DFT results

compound, space group, system, experimental value, theory, result
Zn₂AgBO₄, "I4̄2m, no. 121", -, -, r2SCANh, energy of formation -1.66 eV/atom
Ta₂MgO₆, "Pbcn, no. 60", -, "Ta2MgO6 (P42/mnm): optical gap = 4.28 eV (at an unstated temperature, from the absorption edge in transmission, on a single crystal)", G0W0 with spin-orbit coupling, calculated band gap 6.45 eV
BiLa₃O₆, "I2₁3, no. 199", temperature: 300, -, Boltzmann equation in r2SCAN, "mean lattice thermal conductivity at 300 K by the Boltzmann equation in r2SCAN 1.71 W/(m K); lattice thermal conductivity in r2SCAN at 300 K in the worst direction 1.71 W/(m K); ratio of the lattice thermal conductivity in r2SCAN at 300 K in the best direction to that in the worst 1; mean width of the phonons, as a share of their frequency, in r2SCAN at 300 K 5.3 %; share of the lattice thermal conductivity that is tunnelling between modes at 300 K by the Boltzmann equation in r2SCAN 36.59 %"
Y₂AsO, "Pmmn, no. 59", -, -, DFT-r2SCAN, energy of formation -2.48 eV/atom